Computed values

According to GGA-PBEsol, a 2D sheet of ZrSnSe<sub>4</sub> (+0.5% in-plane biaxial strain) has a DOS within ~0.2 eV of E<sub>F</sub> of 0.207 states/eV per atom, an E<sub>strained</sub> − E<sub>unstrained</sub> of 0.380 meV/atom and an avg. in-plane σ<sub>2D</sub> (tension > 0) of 0.335 N/m.

At the GGA-PBEsol level, orthorhombic Hf<sub>2</sub>W<sub>2</sub>N<sub>3</sub> (No. 44) shows a DOS within ~0.2 eV of E<sub>F</sub> of 0.481 states/eV per atom.

At the GGA-PBEsol level, rhombohedral Pb<sub>3</sub>Hg<sub>2</sub>S<sub>4</sub>Te (No. 160) (4 GPa) shows a DOS within ~0.2 eV of E<sub>F</sub> of 0.107 states/eV per atom.

According to OFR2, tetragonal Ni<sub>2</sub>CuSn (No. 123) has a DOS within ~0.2 eV of E<sub>F</sub> of 0.526 states/eV per atom and an average Fermi velocity of 4.824 10⁵ m/s.

At the optB88-vdW level, orthorhombic ScGe<sub>3</sub> (No. 63) shows a DOS within ~0.2 eV of E<sub>F</sub> of 0.347 states/eV per atom.

According to PBEsol+SOC, trigonal Li<sub>3</sub>LuBi<sub>2</sub> (No. 164) has a DOS within ~0.2 eV of E<sub>F</sub> of 0.146 states/eV per atom.

At the GGA-PBEsol level, tetragonal RaFe<sub>2</sub>Bi<sub>2</sub> (No. 139) shows a DOS within ~0.2 eV of E<sub>F</sub> of 0.533 states/eV per atom, a spin polarisation in the vicinity of the Fermi level of 15.52 %, a maximum spin magnetic moment on a single atom of 2.503 Bohr magnetons and an element-resolved orbital moment for the most magnetic element of 0.123 Bohr magnetons.

According to HISS, orthorhombic TaMoRuCo<sub>4</sub>Rh (No. 38) ([100] axis strained uniaxially by +1.5%) has a DOS within ~0.2 eV of E<sub>F</sub> of 0.358 states/eV per atom.

At the r²SCAN level, cubic Ti<sub>6</sub>Al<sub>2</sub>C (No. 225) shows a DOS within ~0.2 eV of E<sub>F</sub> of 1.029 states/eV per atom, a spin polarisation in the vicinity of the Fermi level of -51.78 % and a maximum spin magnetic moment on a single atom of 0.278 Bohr magnetons.

At the BEEF-vdW level, monoclinic Sc<sub>2</sub>Zr<sub>2</sub>Se<sub>3</sub>S<sub>3</sub> (No. 6) (remark: doubtful) shows a DOS within ~0.2 eV of E<sub>F</sub> of 0.286 states/eV per atom.

At the GGA-PBEsol level, trigonal Ir<sub>2</sub>Co<sub>5</sub>Ni<sub>3</sub> (No. 156) shows a DOS within ~0.2 eV of E<sub>F</sub> of 1.196 states/eV per atom, a spin polarisation in the vicinity of the Fermi level of -33.39 % and a maximum spin magnetic moment on a single atom of 1.740 Bohr magnetons.

According to HSE, tetragonal Ca<sub>2</sub>Au<sub>3</sub>As<sub>4</sub> (No. 99) has a DOS within ~0.2 eV of E<sub>F</sub> of 0.299 states/eV per atom.

Experimentally, unstrained Mn3Sn (P63/mmc) has an ordered moment of 3 μB (for Mn, by neutron diffraction). According to HSE, Mn3Sn (P63/mmc) (+1.2% shear strain between [0001] and [1-100]) has a DOS within ~0.2 eV of E<sub>F</sub> of 0.408 states/eV per atom, a spin polarisation in the vicinity of the Fermi level of -29.06 % and a maximum spin magnetic moment on a single atom of 3.582 Bohr magnetons.

At the WC level, Nb3CoNi2Si3 (P3m1) (+1% biaxial strain in the (0001) plane) (remark: doubtful: the average over energy may be far from the value at the Fermi level itself, and can even change the other way) shows a DOS within ~0.2 eV of E<sub>F</sub> of 0.515 states/eV per atom.

According to BEEF-vdW, tetragonal La<sub>2</sub>RhGa<sub>4</sub>Ge<sub>2</sub> (No. 139) has a DOS within ~0.2 eV of E<sub>F</sub> of 0.496 states/eV per atom.

At the HSE level, CaScAu2Ge2 (P-3m1) shows a DOS within ~0.2 eV of E<sub>F</sub> of 0.349 states/eV per atom.

According to r²SCAN, CaPtAs2 (Cmcm) has a DOS within ~0.2 eV of E<sub>F</sub> of 0.295 states/eV per atom.

At the OFR2 level, monoclinic OsRuRh<sub>8</sub> (No. 10) (-3% (100) biaxial strain) (remark: doubtful: the average over energy may be far from the value at the Fermi level itself, and can even change the other way) shows a DOS within ~0.2 eV of E<sub>F</sub> of 1.115 states/eV per atom.

According to optB88-vdW, CoNi5 (C2/m) (-2% biaxial strain in the (001) plane) has a DOS within ~0.2 eV of E<sub>F</sub> of 1.248 states/eV per atom, a spin polarisation in the vicinity of the Fermi level of -75.28 % and a maximum spin magnetic moment on a single atom of 1.633 Bohr magnetons.

Measurements on Fe3Sn2 (R-3m) find an ordered moment of 2.02 μB (rhombohedral, for Fe, 4.2 K). According to GGA-PBEsol, Fe3Sn2 (R-3m) has a DOS within ~0.2 eV of E<sub>F</sub> of 0.565 states/eV per atom, a spin polarisation in the vicinity of the Fermi level of 10.18 % and a maximum spin magnetic moment on a single atom of 2.061 Bohr magnetons.

According to LDA, Hf6PtAl2 (P-62m) has a DOS within ~0.2 eV of E<sub>F</sub> of 0.910 states/eV per atom.

At the TASK level, Ta3Ru4Cu (Pmmm) shows a DOS within ~0.2 eV of E<sub>F</sub> of 0.276 states/eV per atom.

According to r²SCAN, tetragonal Bi<sub>2</sub>O<sub>2</sub>Te (No. 139) (+2.4% (100) biaxial strain) has a DOS within ~0.2 eV of E<sub>F</sub> of 0.045 states/eV per atom, an E<sub>strained</sub> − E<sub>unstrained</sub> of 8.799 meV/atom and an average in-plane stress (σ<sub>xx</sub> + σ<sub>yy</sub>)/2 (tensile > 0) of 2.922 GPa.

According to r²SCAN, tetragonal PdLi<sub>8</sub> (No. 139) has a DOS within ~0.2 eV of E<sub>F</sub> of 0.364 states/eV per atom.